| Crystal | Space group | observed | Method | Result |
|---|---|---|---|---|
| zinc blende Ge₀.₅Si₀.₅ | - | - | DFT-HSE06 | calculated least direct gap 2.62 eV |
| K2NaAlO3 | C2/m | - | DFT-HSE06 | calculated least direct gap 4.57 eV |
| ilmenite NaSbO3 | R-3 | band gap = 3.6 eV (ilmenite) | DFT-HSE06 | calculated least direct gap 4.93 eV |
| Cd2TiO4 | P4322 | - | DFT-HSE06 | calculated least direct gap 3.40 eV |
| potassium ozonide (KO₃) | I4/mcm, No. 140 | - | DFT-HSE06 | calculated least direct gap 3.38 eV |
| alpha-PbO2-type germanium oxide | - | GeO2 (rutile, P42/mnm): band gap = 4.68 eV (10 K, optical absorption) | DFT-HSE06 | calculated least direct gap 3.98 eV; calculated band gap with spin-orbit coupling 3.98 eV |
| Sr₃ZnAs₂O₉ | P3̄m1, No. 164 | - | r²SCANh | calculated least direct gap 1.19 eV; density 6.08 g/cm³; energy above competing phases 198 meV/atom |
| LiZnPS4 | I-4 | - | DFT-HSE06 | calculated least direct gap 4.30 eV |
| KAl2(PO4)2F·4H2O | Pba2 | density = 2.44 g/cm³ (orthorhombic) | HSE06+D3 | calculated least direct gap 7.08 eV; density 2.53 g/cm³; energy above competing phases -5 meV/atom |
| LaCd₃As₃ | Ama2, No. 40 | - | DFT-HSE06 | calculated least direct gap 1.10 eV |
| ScAsTe | Pnma | - | DFT-HSE06 | calculated least direct gap 0.58 eV |
| Ba₂MnTe₃ | Pnma, No. 62 | - | DFT-HSE06 | calculated least direct gap 2.09 eV |
| scandium sesquiselenide (Sc₂Se₃) | Fddd, No. 70 | band gap = 2.13 eV | DFT-HSE06 | calculated least direct gap 1.47 eV |
| magnesium orthogermanate (Mg₂GeO₄) | Fd3̄m, No. 227 | Mg2GeO4 (spinel, Fd-3m): optical gap = 5.1 eV (film, spectroscopic ellipsometry) | DFT-HSE06 | calculated least direct gap 5.22 eV; calculated band gap with spin-orbit coupling 5.21 eV |
| Ga₂SiTe | I4̄2d, No. 122 | - | DFT-HSE06 | calculated least direct gap 1.57 eV; calculated band gap with spin-orbit coupling 1.29 eV |
| NaSbSe₂ | R3̄m, No. 166 | NaSbSe2 (Fm-3m): band gap = 1.3 eV (298 K, approximate) | DFT-HSE06 | calculated least direct gap 1.41 eV |